According to r2SCAN+rVV10, hexagonal Na3Ca3AlAs4 in P63mc has an average volume per atom of 25 Å^3/atom. Measurements on it find a volume of 25.07 Å³/atom (diffraction).